rhombohedral ZnNi4 (R-3m) | PBEsol+SOC | N(E) within ~0.2 eV of EF 1.385 states/eV per atom | maximum site-projected spin moment 0.601 μB | maximum on-site orbital magnetic moment (absolute value) 0.050 μB
monoclinic InCuAu3 (P21/c) | PBEsol | formation energy per atom -0.10 eV atom⁻¹
(100) monoclinic ordered CdS0.4Se0.6 surface (C2), film thickness 18.9 Å | LDA | calculated band gap 0.46 eV
MnCoGe (P31m), neutral Ge vacancy (next to 3 Co and 6 Mn), 27-atom cell | rev-vdW-DF2 | N(E) within ~0.4 eV of EF 0.727 states/eV per atom | degree of spin polarisation around EF -25.10 % | total spin moment per cell 35.58 μB | maximum site-projected spin moment 3.197 μB
(100) monoclinic ordered InP0.6As0.4 surface (C2), film thickness 9.4 Å | r²SCAN | calculated band gap 1.09 eV [experiment: InP0.6As0.4 (alloy, F-43m): band gap 0.93 eV (film, 4 K, photoluminescence)]
triclinic Gd2Ge2O7 (P1), Ga on the Ge site (Ga_{Ge}) (site 4 of 4), 1 in every 8 substituted | PBEsol | energy of substitution 1.80 eV
orthorhombic GaAlIn2Sc8 (Imm2) | r2SCAN+SOC (remark: doubtful: it includes the strain energy of another functional's geometry) | formation energy per atom -0.47 eV atom⁻¹
(100) tetragonal SnCo2Zr2 surface (P4/mbm), film thickness 10.6 Å | HSE06 | calculated band gap 0.00 eV
cubic Co7Ti4Ge6 (Im-3m), neutral H in an interstitial position (H_{i}), pure-element reservoirs, 34-atom supercell | LDA (remark: doubtful: it includes the strain energy of another functional's geometry) | formation energy E_f -0.17 eV
(11-20) rhombohedral Zn3Mg2STe4 surface (R3m), film thickness 8.6 Å | HSE06 | calculated minimum direct band gap 2.875 eV
cubic SrTiO3 (Pm-3m) | PBEsol | calculated largest gap near EF 1.812 eV | calculated HOMO-LUMO gap 1.812 eV [experiment: band gap 3.1 eV (cubic perovskite)]
Ti2Rh2CoCuAl2 (P-4m2), Pb substituting for Al, 1 in 8 | r²SCAN | N(E) within ~0.4 eV of EF 0.484 states/eV per atom | degree of spin polarisation around EF 30.54 % | total spin moment per cell 5.942 μB | maximum site-projected spin moment 1.499 μB